DFT results

ClIn (space group Cmcm, orthorhombic), (001) biaxial strain, ε = +1.5%
functional: DFT-PBEsol
volume per atom: 28 Å³/atom
measured: unstrained ClIn (P213): volume = 29.56 Å³/atom (diffraction)

BeAu2 (space group I4/mmm)
functional: DFT-r2SCAN
volume per atom: 14 Å³/atom

Hf2N2O (space group C2/m)
functional: PBEsol0
volume per atom: 13 Å³/atom

As4CsMg3RbSi (space group P2, monoclinic)
functional: PET-OMat-S (machine-learned potential)
volume per atom: 29 Å³/atom

InGa4PAs4 (space group R3m), at 3 GPa
functional: DFT-r2SCAN
volume per atom: 22 Å³/atom

CaGa6Pd (space group P4/mmm, tetragonal)
functional: MS-PBEl
remark: doubtful: the cell isn't fully relaxed
volume per atom: 19 Å³/atom

cubic Na3S4Sb
functional: PBEsol+D3(BJ)
volume per atom: 21 Å³/atom
measured: Na3S4Sb (P-421c): volume = 23.39 Å³/atom (diffraction)

Ru5Ta (space group P4/mmm, tetragonal)
functional: PET-MAD-S 1.6 (machine-learned potential)
volume per atom: 14 Å³/atom